First-principles data

crystal; space group; case; theory; remark; result; measured
Ni3Pt; Cmmm; -; r2SCAN; doubtful; magnetic moment per atom 0.62 μB/atom; Ni0.75Pt0.25 (alloy): saturation moment per atom = 0.44 μB
ordered GeS0.5Se0.5; P21/m; two-dimensional crystal, 1 layer; HSE06@PBE; -; VBM depth below vacuum 4.93 eV; GeS0.5Se0.5 (alloy, Pnma): ionisation energy = 5.6 eV (XPS)
CdSeTeZn; P3m1; (11-20) surface, 4.3 Å film; PBEsol; -; VBM depth below vacuum 5.78 eV; -
SnPbSi4Ge6; Pm; -; PBEsol; -; density of states within about 0.4 eV of the Fermi energy 0.062 states/eV per atom; -
AsGa3P2; Imm2; (010) surface, 5.8 Å film; PBEsol; -; EA 5.02 eV; -
ordered NiSi0.5Ge0.5; Pmc21; -; PBEsol; -; "unit-cell parameter a 3.368 Å; unit-cell parameter b 5.660 Å; length of lattice vector c 5.231 Å; crystal density 7.264 g/cm3; ⟨dNN⟩ 2.292 Å; minimum distance between any two atoms 2.268 Å"; -
ordered ZnSe0.5Te0.5; R3m; (11-20) surface, 8.4 Å film; PBE; -; "⟨dNN⟩ 2.488 Å; z_max − z_min of the slab's atomic positions 7.068 Å; minimum distance between any two atoms 2.422 Å"; -
AlN; -; slab cut parallel to the (0001) plane, about 15 Å thick; LDA; -; EA 2.30 eV; -
Al2Ga2MgO8Zn; Imm2; -; PBEsol; -; cell volume per atom 9.9 Å³ per atom; -
PbS2Ta; P63/mmc; As incorporated on the Pb sublattice, 1 in 8; MS2; doubtful; density of states within about 0.4 eV of the Fermi energy 0.326 states/eV per atom; -
FeB-type PtY; Pnma; (010) surface, 9.0 Å film; PET-MAD-S 1.6 (machine-learned potential); -; surface energy σ 1.43 J m-2; -
2H-Ag; -; substitutional Si atom, 1 in 36; r2SCAN; -; "unit-cell parameter a 2.899 Å; length of lattice vector c 4.737 Å; average bond length at the dopant site (12 nearest neighbors) 2.877 Å; relative change in volume per atom -0.738 %"; -
Be2CoMn; Fm-3m; (110) surface, 7.4 Å film; PBE; -; "density of states within about 0.2 eV of the Fermi energy 0.625 states/eV per atom; spin polarisation near the Fermi level -17.48 %; highest spin moment of any atom 2.921 μ_B"; -
AlN3Sc2; P-3m1; neutral Al vacancy defect, 48-atom cell, from the pure elements; PET-OMat-S (machine-learned potential); -; E_form 7.69 eV; -
KAg2AsO4; I-42m; -; PBEsol; doubtful: the gap is so narrow that the bands may be crossed or inverted; calculated VBM–CBM gap 0.02 eV; -
Cu; Fm-3m; (001) surface, 14.3 Å film; PBEsol; -; work function 4.66 eV; work function = 4.59 eV (fcc, single crystal, (001) face)
ordered Sn0.25Ge0.75; C2/m; (001) surface, 7.1 Å film, hydrogen-capped; PBEsol; -; EA 3.76 eV; -
MgO4SiZn; Imma; -; r2SCAN; -; "unit-cell parameter a 5.618 Å; unit-cell parameter b 5.757 Å; length of lattice vector c 8.474 Å"; -
Cd3S2Se2Zn; Cm; (010) surface, 6.3 Å film; CHGNet 0.3.0 (machine-learned potential); -; surface energy σ 0.19 J m-2; -
CuZr2; I4/mmm; (110) surface, 6.8 Å film; MS2; -; density of states within about 0.2 eV of the Fermi energy 1.289 states/eV per atom; -
ordered Sn0.5Ge0.5; P3m1; Mn incorporated on the Sn sublattice, 1 in 18; HSE03; -; "total magnetic moment per cell 3 μ_B; highest spin moment of any atom 4.031 μ_B"; -
BiLaPb2; P4/mmm; -; r2SCAN; doubtful; density of states within about 0.4 eV of the Fermi energy 0.629 states/eV per atom; -
ordered MoSe0.5Te1.5; P3m1; Cl incorporated on the Te sublattice (site 3 of 3), 1 in 12; LDA; doubtful: it includes the strain energy of another functional's geometry; substitution energy E_sub -0.68 eV; -
CrB-type YbSi; Cmcm; -; PBEsol; doubtful: the average over energy may be far from the value at the Fermi level itself, and can even change the other way; density of states within about 0.4 eV of the Fermi energy 6.067 states/eV per atom; -
AlV; P4/mmm; (110) surface, 7.6 Å film; PBE; -; "⟨dNN⟩ 2.613 Å; z_max − z_min of the slab's atomic positions 5.803 Å; minimum distance between any two atoms 2.554 Å"; -
CoLaSi; P4/nmm; (100) surface, 4.0 Å film; r2SCAN; -; VBM depth below vacuum 3.01 eV; -
Ir3Sc; -; slab cut parallel to the (111) plane, about 9 Å thick, with Li for the outermost Sc; PBEsol; -; density of states within about 0.2 eV of the Fermi energy 0.998 states/eV per atom; -
La2Ti2O7; Cmc21; neutral F interstitial, 44-atom cell; r2SCAN+D3(BJ)-ATM; -; "total magnetic moment per cell 1 μ_B; highest spin moment of any atom 0.504 μ_B"; -
BeLaOSb; P4/nmm; neutral Be self-interstitial, 32-atom cell, from the pure elements; r2SCAN+D4; doubtful: it includes the strain energy of another functional's geometry; E_form 2.11 eV; -
ordered Ga0.625Al0.375N; Cm; -; PBEsol; -; "calculated maximum gap around the Fermi energy 2.627 eV; calculated gap between the highest occupied and lowest unoccupied levels 2.627 eV"; -
ZrGeTe4; Cmc21; neutral Te vacancy (site 1 of 4), 36-atom cell, from the pure elements; PBE; -; E_form 0.55 eV; -
AgW4; Fmmm; (010) surface, 6.7 Å film; PBE; -; surface energy σ 2.61 J m-2; -